First-principles data

compound; space group; method; result; lab value
Ba5Ta4O15; P-3m1; revPBE+D3; "length of lattice vector a 5.809 Å; c-axis lattice parameter 11.854 Å"; a = 5.789, c = 11.82 Å (298 K, powder X-ray diffraction)
alpha-AgGaO2; R-3m; B3LYP; incompressibility 143 GPa; bulk modulus = 169 GPa (3-layer polytype, powder, synchrotron XRD to 9.7 GPa)
zircon-type CeVO4; -; revPBE+D3; cell volume per atom 14 Å³/atom; volume = 14.73 Å³/atom (diffraction)
Ba2BiFeS5; Pnma, no. 62; r²SCAN; cell volume per atom 27 Å³/atom; volume = 26.52 Å³/atom (293 K, diffraction)
Li2ZnGe; F-43m; PBE0; theoretical minimum direct band gap 1.80 eV; -
CsCdInTe3; C2/c, no. 15; SCAN; "length of lattice vector a 12.668 Å; b 12.675 Å; c-axis lattice parameter 24.652 Å; crystallographic angle β 97.45 °"; -
Re3B; Cmcm; rev-vdW-DF2; ΔH_f -0.2 eV per atom; -
orthorhombic CoP; -; OFR2; ΔH_f -0.6 eV per atom; formation enthalpy = -125.5 kJ/mol, or -0.6504 eV/atom (MnP type, from red phosphorus)
PbBi2S4; Pnma; HSE06+D3; cell volume per atom 24 Å³/atom; volume = 25.03 Å³/atom (diffraction)
NiAs-type PtSn; P63/mmc; vdW-DF2; ΔH_f -0.5 eV per atom; formation enthalpy = -117 kJ/mol (give or take 0.022, at 298 K, by direct calorimetry)
orthorhombic perovskite LaGaO3; -; HSE; theoretical minimum direct band gap 5.56 eV; band gap = 4.4 eV
CsCl-type YIr; -; HSE; site-resolved spin magnetic moment of Ir 0.30 μ_B; -